Simulation summary

GGA-PBEsol run on Ti2TaMoSi4 (space group Pmm2, #25) finished: θ_D from the mean sound velocity = 384.1 K
r²SCAN run on KNaMg2As2 (space group P4mm) finished: calculated bandgap = 1.56 eV
r²SCAN run on Fe3Zn (space group Cmmm, #65) finished: magnetic moment per atom = 1.92 Bohr magnetons per atom
rVV10 run on Sc2S2BrI (space group Pmm2, #25) finished: calculated minimum vertical band gap = 1.665 eV
PET-OMAD-S (machine-learned potential) run on In3GaAlSb5 (space group R3m, #160) finished: volume per atom = 32.2 Å3/atom
vdW-DF3-opt1 run on SrIrGe2 (space group R-3m) finished: minimum optical phonon frequency ω_min at the Γ point (imaginary modes negative) = 64.65 cm^-1
GGA-PBEsol run on GaAl4As3Sb2 (space group R3m) finished: hole conductivity effective mass (directional harmonic mean) = 0.160 m0, shear modulus (VRH average) = 35.06 GPa, modulus of elasticity (Hill average) = 88.68 GPa, c11 = 115.8 GPa, c12 = 39.09 GPa
r²SCAN run on InGa3AlN5 (space group R3m, #160), -0.8% (0001) biaxial strain finished: calculated bandgap = 1.13 eV
r²SCAN run on FePt (iron platinum) (space group Pmma, #51) finished: volume per atom = 13.9 Å3/atom [experimental value: FePt (P4/mmm): volume 13.70 Å³/atom (diffraction)]
AM05 run on Cd4HgSe2Te3 (space group Imm2, #44) (remark: doubtful: the gap is so narrow that the bands may be inverted) finished: effective mass of electrons = 0.03 m0
rVV10 run on rhombohedral graphite (carbon), +1.12% [1-100]/[11-20] shear strain (remark: without LO-TO splitting) finished: highest phonon wavenumber at q = 0 (without LO–TO splitting) = 1550 cm^-1 [experimental value: unstrained C (diamond, Fd-3m): highest zone-centre phonon 1332 cm⁻¹ (single crystal, Raman)]
WC run on MgFe2O3 (space group C2/m, #12) (remark: not the ground state; doubtful: it includes the strain energy of another functional's geometry) finished: formation energy = -1.62 eV/atom
r²SCAN run on Ba3GaN3 (space group P6_3/m, #176) (remark: without LO-TO splitting) finished: highest phonon wavenumber at q = 0 (without LO–TO splitting) = 576 cm^-1
HSE run on Cd2La2Sb2N (space group I4/mmm) finished: formation energy = -0.75 eV/atom
HSE run on Pb3SnSe4 (space group R-3m, #166), -1% (0001) biaxial strain finished: calculated minimum vertical band gap = 0.426 eV, strain energy per atom = 1.405 meV per atom, average in-plane normal stress (+ tensile, − compressive) = -0.790 GPa
GGA-PBEsol run on KAgC2 (space group P4_2/mmc, #131) finished: volume per atom = 24.5 Å3/atom
GGA-PBEsol run on Ga3Al2N2P3 (space group I-4m2, #119) finished: calculated bandgap = 0.00 eV
GFN1-xTB (tight binding) run on SnSi3 (space group Fmm2) finished: volume per atom = 25.4 Å3/atom
HSE run on Mg5PdSn (space group P4/mmm) finished: bulk modulus K = 54 GPa
SCAN+rVV10 run on Ca2Pd2Zn (space group Immm, #71) (remark: doubtful: it includes the strain energy of another functional's geometry) finished: formation energy = -0.72 eV/atom
r²SCAN run on LuTiSn (space group P4/nmm, #129) finished: volume per atom = 22.9 Å3/atom
HSE run on MnOsAl (space group P4/nmm) finished: volume per atom = 12.4 Å3/atom
r²SCAN+D3(BJ) run on Se (selenium) (space group Cmcm, #63) finished: calculated bandgap = 0.94 eV [experimental value: Se (grey selenium): band gap 1.8 eV (300 K)]
rev-vdW-DF2 run on TaMo2N (space group C2/m, #12) finished: formation energy = -0.48 eV/atom